First-principles data

GeSiO₄ (C222₁, #20), +2% uniaxial strain along [001], other dimensions held
functional: DFT (PBE)
mean electron effective mass: 0.53 m_e

lanthanum niobate (Cmmm, #65)
functional: DFT (PBEsol)
mean electron effective mass: 0.75 m_e

molybdenum(IV) sulfide, freestanding sheet
functional: r2SCAN meta-GGA
mean electron effective mass: 0.43 m_e

YScGa₄N₆ (Cm, #8), +1.6% biaxial strain in the (100) plane
functional: r2SCAN meta-GGA
mean electron effective mass: 0.42 m_e

InAlSb₂ (P-4m2, #115), -1% uniaxial strain along [100]
functional: PBE+D3(BJ)
mean electron effective mass: 0.04 m_e

Mg₂SnGeO₆ (R3, #146)
functional: DFT (PBE)
mean electron effective mass: 0.28 m_e

scandium tantalate (I-4m2, #119)
functional: WC
remark: doubtful
mean electron effective mass: 0.48 m_e

α-Ga2O3 (R-3c), +3% biaxial strain in the (0001) plane
functional: DFT-LDA
mean electron effective mass: 0.20 m_e
measured: Ga2O3 (alpha (corundum, rhombohedral), R-3c): electron mass 0.297 m_e (film, in the basal plane, infrared ellipsometry)

Sr₃ZrSn₂O₉ (Cmmm, #65), +1% biaxial strain in the (010) plane
functional: SCAN
mean electron effective mass: 0.33 m_e

PbCdSe₂ (R-3m, #166), +3% biaxial strain in the (0001) plane, other dimensions held
functional: r2SCAN meta-GGA
mean electron effective mass: 0.20 m_e

NaLiLa₂Sn₄O₁₂ (Pm, #6)
functional: DFT (PBEsol)
mean electron effective mass: 0.44 m_e

ZrTi₃O₈ (Cmmm, #65), +3% shear strain between [100] and [010]
functional: DFT (PBE)
mean electron effective mass: 0.94 m_e

strontium hafnate (Cmcm, #63), +1% uniaxial strain along [100]
functional: DFT (PBE)
mean electron effective mass: 0.58 m_e

MgZnGaAl₃O₈ (R3m, #160), -1.6% biaxial strain in the (0001) plane
functional: DFT (PBEsol)
mean electron effective mass: 0.34 m_e

Li₂ScSbS₄ (C2/m, #12)
functional: DFT (PBEsol)
mean electron effective mass: 0.83 m_e

Rb₃BiSbCl₉ (P3m1, #156)
functional: RPBE
mean electron effective mass: 1.05 m_e